First-principles data

[PBEsol] AgZnAlTe3 (Cm): arithmetic mean of the Voigt and Reuss shear moduli = 19.06 GPa, Young's modulus (Voigt–Reuss–Hill average) = 50.69 GPa, Voigt-Reuss-Hill Poisson ratio ν_VRH = 0.330, polycrystalline longitudinal sound velocity = 3.688 km/s, vt (polycrystal) = 1.859 km/s
[LAK] Hf2CO (P4/nmm) (remark: doubtful: it relaxed to a cell whose proportions differ from the given one's by over 8%): density of states N(E) averaged over approximately EF ± 0.2 eV = 0.157 states/eV per atom
[r2SCAN] FeAsS (P21/c), at 1.5 GPa (remark: without LO-TO splitting): highest optical phonon frequency at Γ = 461 cm⁻¹
[MACE-MPA-0 (machine-learned potential)] NiSnO3 (R-3): atomic volume = 11 Å3/atom
[r²SCAN+SOC] ScIrCu6 (Fm-3m): atomic volume = 13 Å3/atom
[OFR2] InGaAl2N3As (Pm): density of states N(E) averaged over approximately EF ± 0.2 eV = 0.106 states/eV per atom
[r2SCAN] ZnSeF (C2), +0.8% biaxial strain in the (001) plane (remark: without LO-TO splitting): highest optical phonon frequency at Γ = 503 cm⁻¹
[PBEsol] LiAgSe (F-43m), on the lattice of LiAgTe: mean nearest-neighbour (NN) spacing = 2.782 angstrom, mean Se-site bond distance (CN = 4) = 2.782 angstrom
[LDA] Ti3TaIr2 (Cmmm): density of states N(E) averaged over approximately EF ± 0.2 eV = 0.557 states/eV per atom
[r²SCAN+SOC] Zn2Hg4Se5Te (P3m1), +3% biaxial strain in the (10-10) plane: E_strain = 12.05 meV atom⁻¹, mean biaxial stress (tension positive) = 2.291 GPa
[PBEsol] MgZr3N (Pmmm): atomic volume = 19 Å3/atom
[PBEsol] Pt2Ni4AlGe5 (I4/mmm): formation energy per atom = -0.2 eV/atom
[r²SCAN+D3(BJ)] InAlTe3 (C2/m): formation energy per atom = -0.4 eV/atom
[r²SCAN+D3(BJ)] MgZn7O8 (P3m1), +1.5% biaxial strain in the (0001) plane: calculated E_gap = 1.6 eV
[GFN1-xTB (tight binding)] InGa2Al2As5 (I-4m2), +3% uniaxial strain along [110], other dimensions held (remark: without LO-TO splitting): highest optical phonon frequency at Γ = 323 cm⁻¹
[LDA] In2PAs (P21/m) (remark: doubtful: the gap is so narrow that the bands may be inverted): mh* (harmonic average over directions) = 0.089 m₀
[PBEsol] Ga3Al2P3As2 (Imm2) (remark: doubtful): average electron effective mass = 0.25 m₀
[HSE06] BeZn3Te4 (I-42m), -1% biaxial strain in the (001) plane: calculated E_gap = 2.7 eV
[r2SCAN] 2H β-CuCNS: atomic volume = 17 Å3/atom; vs measured: CuCNS (Pbca): volume = 16.53 Å³/atom (diffraction)
[LDA] Hf4ZrTiSn2 (I4/mmm): density of states N(E) averaged over approximately EF ± 0.4 eV = 1.181 states/eV per atom
[r2SCAN] Al5P4Sb (Imm2): mass density = 2.862 g/cm3, mean nearest-neighbour (NN) spacing = 2.399 angstrom, lattice parameter a = 3.968 angstrom, lattice parameter b = 19.87 angstrom, unit-cell edge length c = 5.601 angstrom, mean Al-site bond distance (CN = 4) = 2.434 angstrom
[r2SCAN] Ba2MgAl7 (P-4m2), on the lattice of Ba2ZnAl7 (remark: doubtful): density of states N(E) averaged over approximately EF ± 0.2 eV = 0.256 states/eV per atom
[HSE06] Mg6ZnO7 (I4/mmm) (remark: doubtful: it includes the strain energy of another functional's geometry): formation energy per atom = -2.6 eV/atom
[HSE06] Sc4HfZrN4 (C2/m): atomic volume = 14 Å3/atom
[MACE-MPA-0 (machine-learned potential)] BaSrAg2Ga2 (P-3m1): atomic volume = 28 Å3/atom
[HSE06] A15 Nb3Ge: density of states N(E) averaged over approximately EF ± 0.2 eV = 1.150 states/eV per atom
[GFN1-xTB (tight binding)] TiMo3S2Se6 (P3m1) (remark: doubtful: it relaxed to a cell whose proportions differ from the given one's by over 8%): atomic volume = 19 Å3/atom
[MS-PBEl] CaZnP (C2/m), +1% uniaxial strain along [010]: calculated direct band gap = 0.990 eV
[HSE06] In3Al3P2Sb4 (P3m1): atomic volume = 29 Å3/atom
[r²SCAN-L] D022 NbPd3 (I4/mmm), -1.5% biaxial strain in the (110) plane: atomic volume = 15 Å3/atom; vs measured: unstrained NbPd3 (I4/mmm): volume = 15.01 Å³/atom (diffraction)
[PBEsol] CsKScBiSe4 (P2/m): B0 = 39 GPa
[r²SCAN+D3(BJ)-ATM] InGaZnO4 (R3m): atomic volume = 12 Å3/atom